DFT results

crystal & space group & system & lab value & theory & remark & work function φ [eV] \\
\hline
MgZn2-type ZrRe2(10-10) surface & - & 9.2 Å thin film & - & PBE & - & 3.84 \\
NbSe2 & P63/mmc & sheet, 4 layers & NbSe2 (P63/mmc): work function 5.9 eV & optB88-vdW & - & 5.72 \\
ordered NiGe0.5Si0.5 & - & (100)-oriented film, ≈9 Å thick, Ge → V substitution at the outermost Ge sites & - & PBE & - & 3.89 \\
2H-TaS2 & No. 194 & two-dimensional crystal, number of layers: 2 & TaS2 (P63/mmc): work function 5.6 eV & WC & - & 5.97 \\
fluorite-type Al2Cu & Fm-3m & (110) surface, 10.1 Å film & - & rSCAN & - & 4.65 \\
PtSn4(001) surface & No. 68 & 6.5 Å thin film & PtSn4 (orthorhombic PtSn4, Ccce): work function 4.7 eV (film, (010) face, photoemission secondary electron cut-off) & PBE & - & 4.10 \\
FeCoNi2 & Pmmm & (110) surface, 4.0 Å film & - & r2SCAN & - & 5.03 \\
Ni & Fm-3m & (001) surface, 21.1 Å film & work function 5.22 eV ((001) face) & LDA & - & 4.97 \\
CuO & P42/mmc & (101) surface, 5.1 Å film & CuO (tenorite, C2/c): work function 5.3 eV & PBEsol & - & 5.62 \\
TaC & - & (11-20)-oriented film, ≈8 Å thick, Ta → Nb substitution at the outermost Ta sites & - & PBEsol & - & 3.79 \\
CrRu2O6 & - & sheet & - & PBE & - & 6.82 \\
ZrTa4C5(010) surface & No. 71 & 9.0 Å thin film & Ta0.8Zr0.2C (alloy): work function 4.01 eV (polycrystal, 1800 K, effective work function for A = 120 A/cm2/K2, vacuum hot-pressed, thermionic emission) & PBE & - & 3.43 \\
MoReSe4 & No. 8 & two-dimensional crystal, number of layers: 2 & - & PBE+D3(BJ) & - & 4.17 \\
Hf3O8(010) surface & No. 65 & 5.6 Å thin film & - & PBE & - & 6.61 \\
ordered Mg0.75Zn0.25Se(11-20) surface & No. 166 & 5.7 Å thin film & - & PBE+D3(BJ) & - & 4.29 \\
TaMo3Se8 & No. 8 & two-dimensional crystal, 1-layer slab & - & r2SCAN+D3(BJ) & - & 5.46 \\
HfWO4(010) surface & No. 65 & 3.5 Å thin film & - & PBEsol & - & 4.77 \\
FeB-type TiSi(001) surface & - & 9.9 Å thin film & - & PBE & - & 4.08 \\
ordered MoReSe0.5S3.5 & - & two-dimensional crystal & - & PBEsol & doubtful & 4.38 \\
LaZn2InAs & P4/nmm & (100) surface, 9.4 Å film & - & PBE & - & 3.98 \\
TaSTe & F-43m & (001) surface, 5.3 Å film & - & PBE & - & 4.68 \\
TiNbSi4 & F222 & (110) surface, 4.1 Å film & - & PBEsol & - & 4.19 \\
body-centered cubic K(110) surface & - & 14.8 Å thin film & work function 2.39 eV (single crystal, (110) face) & PBE & doubtful: the k-mesh, or the interpolation on it, may be too coarse & 2.40 \\
Zr2CoP(010) surface & No. 11 & 3.6 Å thin film & - & RPBE & - & 2.98 \\
TaNbTe8 & P422 & (100) surface, 13.0 Å film & - & LDA & - & 4.91 \\
CaBi2(001) surface & No. 63 & 4.5 Å thin film & - & PBEsol+D3(BJ) & - & 3.89 \\
CdCuGe & Ima2 & (010) surface, 6.3 Å film & - & PBEsol & - & 4.34 \\
AlSb & - & (110)-oriented film, around 8 Å in thickness & - & PBEsol+D3(BJ) & - & 4.89 \\
MoS2 & - & point defect I_S in a sheet, doped with 12.5% iodine & - & r2SCAN & doubtful & 4.64 \\
Pt2GaSb(100) surface & No. 31 & 5.7 Å thin film & - & WC & - & 4.74 \\
SnGe & P63/mmc & (10-10) surface, 10.7 Å film & - & r2SCAN & - & 4.54 \\
ordered NiSe0.5Te0.5 & No. 99 & two-dimensional crystal, number of layers: 3 & - & PBE+D3(BJ) & doubtful & 4.89 \\